Simulation summary

formula; symmetry; system; functional; remark; result; observed
MoPdNi4; No. 216; -; r2SCAN; -; near-Fermi-level density of states (DOS, window half-width ≈ 0.2 eV) 0.878 states/eV per atom; -
MgNiAl2; No. 63; -; PET-OMAD-S (machine-learned potential); without LO-TO splitting; highest Γ-point phonon frequency 336 cm⁻¹; -
CaSn2Sb; No. 123; -3% biaxial strain in the (001) plane; r2SCAN+D3(BJ); -; "near-Fermi-level density of states (DOS, window half-width ≈ 0.2 eV) 0.481 states/eV per atom; average in-plane normal stress (+ tensile, − compressive) -1.981 GPa"; -
PbC2Si5; No. 8; -; HSE06; -; formation energy 0.49 eV/atom; -
ScInCl4Br2; No. 5; -; r2SCAN; -; "average ε∞ 3.284; static refractive index n(0) averaged over directions 1.812"; -
CaRh3Sn2; P6mm; -; r2SCAN; -; "unit-cell edge length a 5.791 Å; c-axis lattice parameter 4.116 Å; mass density 8.143 g/cc; nearest-neighbor distance averaged over all atoms 2.705 Å"; -
BaSrCu; No. 107; -; r2SCAN; -; bulk resistivity at room temperature 48.7 uOhm cm; -
Ti2GeO; No. 166; -; PBEsol; -; ρλ along the c-axis 14.08 10⁻¹⁶ Ω m²; -
CdPdAu6; I4/mmm; at 4 GPa; r2SCAN; -; "unit-cell edge length a 4.048 Å; c-axis lattice parameter 16.56 Å; mass density 17.15 g/cc; nearest-neighbor distance averaged over all atoms 2.862 Å; min. Cd–1NN distance 2.862 Å; maximum first-shell bond length around cadmium 2.875 Å"; -
ZrTi2InC; No. 123; -; PET-OMat-S (machine-learned potential); without LO-TO splitting; highest Γ-point phonon frequency 606 cm⁻¹; -
Zr2AgIn; No. 65; -; PBEsol; -; bulk resistivity at room temperature 21.2 uOhm cm; -
Mg3TaN3; No. 63; +1% biaxial strain in the (100) plane; r2SCAN; -; "maximum first-shell bond length around nitrogen 2.456 Å; strain component in the direction normal to (100) -0.870 %"; -
Rb3TlCl4; No. 139; -; PBEsol; -; θD^el 154.5 K; -
CdPb2SnTe4; No. 10; -; HSE06; -; calculated band gap 0.00 eV; -
MgZnHfTiN4; P2/m; +2.4% biaxial strain in the (001) plane; r2SCAN; -; lowest q = 0 optical phonon frequency ν_opt (minus sign if imaginary) -242.5 cm⁻¹; -
33R-silicon carbide; -; -; r2SCAN; -; "lowest q = 0 optical phonon frequency ν_opt (minus sign if imaginary) 85.96 cm⁻¹; average ε∞ 6.609; static refractive index n(0) averaged over directions 2.571; ne − no 0.041"; "SiC (6-layer polytype, P63mc): size of the birefringence 0.043 (at 589 nm, Thibault's sodium-light value); SiC (phase not stated): electronic permittivity 6.5, refractive index 2.654"
LiHfIrGe; No. 216; -; WC; -; directional harmonic mean hole mass ⟨1/mh*⟩⁻¹ 0.622 m0; -
ordered PtSe1.2Te0.8; No. 156; at 0.5 GPa; r2SCAN+D3(BJ); -; cell volume per atom 21.8 Å³ per atom; -
Zr6ScGa2P3; No. 12; -; r2SCAN+D3(BJ)-ATM; -; formation energy -0.85 eV/atom; -
CuPdSn8; C222; -; r2SCAN; -; calculated band gap 0.00 eV; -
ZrVN2; No. 51; -; r2SCAN; -; formation energy -1.42 eV/atom; -
Sc5CuS8; F-43m; -; r2SCAN; without LO-TO splitting; highest Γ-point phonon frequency 380 cm⁻¹; -
Ca2Pd2Zn; Immm; -; r2SCAN; -; "near-Fermi-level density of states (DOS, window half-width ≈ 0.2 eV) 0.375 states/eV per atom; Drude ħω_p (rms average over x, y and z) 5.192 eV; direction-averaged ρλ 13.96 10⁻¹⁶ Ω m²"; -
HgAsAlSeTe3; No. 1; -; HSEsol; doubtful; directional harmonic mean hole mass ⟨1/mh*⟩⁻¹ 0.645 m0; -
Ba3MgZn2Cu6; C2/m; -; HSE06; doubtful: it includes the strain energy of another functional's geometry; E_mix (ref. BaMgCu2 and BaZnCu2, both R-3m) 4.554 meV per atom; -
Pb3Zn2Se2Te3; No. 160; on the lattice of Hg3Zn2Se2Te3; PBE0; -; calculated band gap 1.26 eV; -
ordered In0.2Ga0.4Al0.4As; No. 44; on the lattice of InGa2Al2P5; PBEsol; -; calculated direct gap Eg,dir 0.982 eV; -
Ca4TiSiO8; No. 65; -; rigid-ion Morse (force field); -; cell volume per atom 11.7 Å³ per atom; -
Zr2MoCN; No. 5; -; MACE-MPA-0 (machine-learned potential); -; lowest q = 0 optical phonon frequency ν_opt (minus sign if imaginary) 97.75 cm⁻¹; -
ordered Sc0.5Al0.5N; No. 166; -; r2SCANh; -; calculated direct gap Eg,dir 3.766 eV; -
Ba3La; Pmm2; -; PBEsol; -; "near-Fermi-level density of states (DOS, window half-width ≈ 0.2 eV) 1.802 states/eV per atom; Hill shear modulus 6.64 GPa; Hill-averaged Young's modulus 16.78 GPa; Drude ħω_p (rms average over x, y and z) 2.611 eV; direction-averaged ρλ 20.50 10⁻¹⁶ Ω m²; polycrystalline Poisson's ratio ν (Hill average) 0.263"; -
MnZrF6 (manganese hexafluorozirconate); No. 148; -; LDA; -; magnetic moment per atom 0.62 Bohr magnetons per atom; -